Co₂F₇ (C222₁) | r²SCAN+U | ρ 3.94 g cm⁻³ | decomposition energy (negative if stable) 42 meV per atom
AcCl₂F (P6₃/mmc) | r²SCAN+rVV10 | cell volume per atom 25.0 Å^3/atom
K₂LiTlCl₆ (Fm3̄m), gap: HSE06, wavelength: 589, thickness: 500 | r²SCAN+rVV10 | theoretical Kane energy at the minimum direct band gap 0.00 eV
ZrNI (zirconium nitride iodide) (P2₁/m) | LDA | ρ 5.69 g cm⁻³; vs experiment: ZrNI (FeOCl type, Pmmn): density = 5.31 g/cm³ (X-ray density, X-ray powder diffraction)
NbRuSb half-Heusler | r²SCAN | ρ 8.96 g cm⁻³ | decomposition energy (negative if stable) -218 meV per atom | cohesive energy of the solid 5.62 eV atom⁻¹
CsGaCl₄ (caesium tetrachlorogallate) (I4₁/a) | optB86b-vdW | cell volume per atom 33.2 Å^3/atom; vs experiment: CsGaCl4 (Pnma): volume = 32.73 Å³/atom (diffraction)
Mo₂Ni₃Ga₂B₂ (Cmmm) | PBE | ρ 8.46 g cm⁻³ | decomposition energy (negative if stable) 97 meV per atom | cohesive energy of the solid 5.31 eV atom⁻¹ | total density of states (TDOS) at EF 0.63 per eV per atom
MnV₂O₄ (I4₁/a), gap: own, wavelength: 589, thickness: 500 | r²SCAN+U | theoretical energy of the absorption threshold above the fundamental gap 0.03 eV | theoretical Kane energy at the minimum direct band gap 0.06 eV | optical constant n at 589 nm 1.95 | refractive-index anisotropy at 589 nm 0.088
RbAuTe (P6₃/mmc) | HSEsol | theoretical bandgap 0.00 eV
BeH2P2O5 (I213) | HSE06 | theoretical minimum direct energy gap 8.43 eV
Y₃ScIn₄ (Im3̄m) | PBE | cell volume per atom 25.8 Å^3/atom
Cs2Co2O5 (P63) | r²SCAN+U | ρ 3.70 g cm⁻³ | decomposition energy (negative if stable) 105 meV per atom
Pd₃Pb₂As (Cmc2₁) | r²SCAN | net magnetization 0.00 Bohr magnetons per atom
ThMn₂Ga₂ (I4/mmm) | r²SCAN | theoretical bandgap 0.00 eV
Th₃Si₅ (P6̄2m) | PBE, from the elastic constants | longitudinal elastic wave velocity of the polycrystalline aggregate 4.87 km/s | S-wave velocity VS of the polycrystalline aggregate 2.97 km/s | elastic Debye temperature 348 K
Si₂O₃ClF (P1) | r²SCAN+rVV10 | exfoliation energy 6.9 meV Å⁻²
VGa (Pmma) | r²SCAN | ΔEf -0.24 eV atom⁻¹
BaFe₄O₇ (P1) | r²SCAN+U | ρ 4.96 g cm⁻³
Pt₂C₂O₂Cl₃ (P1), NSP calculation | r²SCAN+D4 | ρ 5.01 g cm⁻³
perovskite sodium trifluoromanganate | r²SCAN | max. AM spin splitting 0.01 eV | average AM spin splitting 0.002 eV | energy of the lowest non-altermagnetic order relative to the lowest altermagnetic order 37.4 meV per magnetic atom
MgH₂ (magnesium dihydride) (Pn3̄m) | diffusion Monte Carlo on cohesion (with LDA's fixed nodes, against r²SCAN) | cohesive energy correction ΔE_coh from diffusion quantum Monte Carlo -0.02 eV atom⁻¹
LiTl2AlF6 (Fm-3m) | r²SCAN | ρ 6.85 g cm⁻³ | cohesive energy of the solid 4.43 eV atom⁻¹
EuGd₂O₄Br (P4/mmm) | PBE | net magnetization 0.00 Bohr magnetons per atom
LuScBr₃Cl₃ (R3) | PBE | ΔEf -2.01 eV atom⁻¹